Simulation summary

With GW (G0W0 from r²SCAN), we obtain for SnGe6Si (space group I-4) a calculated largest energy gap near the Fermi level of 0.686 eV and a calculated highest occupied to lowest unoccupied eigenvalue gap of 0.686 eV. With PBEsol0, we obtain for a neutral vacant Hg site (Va_Hg) in cadmium mercury oxide (Cd2HgO3) (space group No. 8) (supercell of 30 atoms) a calculated largest energy gap near the Fermi level of 0.832 eV, a calculated highest occupied to lowest unoccupied eigenvalue gap of 0.832 eV, a total spin magnetic moment of the cell of 2 μ_B and a maximum atom-resolved spin moment of 0.734 μ_B. With HSE06 hybrid DFT, we obtain for Cr substituting for Cu in Cu2CdSnTe4 (space group I-42m) (1 in 8) a calculated largest energy gap near the Fermi level of 0.337 eV, a calculated highest occupied to lowest unoccupied eigenvalue gap of 0.292 eV, a total spin magnetic moment of the cell of 5 μ_B and a maximum atom-resolved spin moment of 4.035 μ_B. Calculations on a neutral Ga vacancy (site 4 of 8) in Ga4PAs3 (space group P3m1) (48-atom cell) with r2SCAN meta-GGA yield a calculated largest energy gap near the Fermi level of 0.874 eV and a calculated highest occupied to lowest unoccupied eigenvalue gap of 0.000 eV. When Ga4PAs3 (alloy, F-43m) is measured, the band gap is 1.72 eV (film, photoluminescence). Calculations on substitutional Zn on the Sb site (Zn_Sb) (3-fold site) in Sb2AsS2 (space group No. 12) (1 out of 12) with HSE06 hybrid DFT yield a calculated largest energy gap near the Fermi level of 0.863 eV and a calculated highest occupied to lowest unoccupied eigenvalue gap of 0.000 eV. Calculations on CrAl (space group Fd-3m) with HSE06 hybrid DFT yield a calculated largest energy gap near the Fermi level of 0.225 eV, a calculated highest occupied to lowest unoccupied eigenvalue gap of 0.225 eV and a maximum atom-resolved spin moment of 3.348 μ_B. With HSE06 hybrid DFT, we obtain for MgZn5SSe5 (space group Pm) a calculated largest energy gap near the Fermi level of 2.689 eV and a calculated highest occupied to lowest unoccupied eigenvalue gap of 2.689 eV. Calculations on substitutional Se on the O site (Se_O) in potassium sodium zinc oxide (KNaZnO2) (space group No. 15) (doped with 5% selenium) with HSE06 hybrid DFT yield a calculated largest energy gap near the Fermi level of 3.196 eV and a calculated highest occupied to lowest unoccupied eigenvalue gap of 3.196 eV.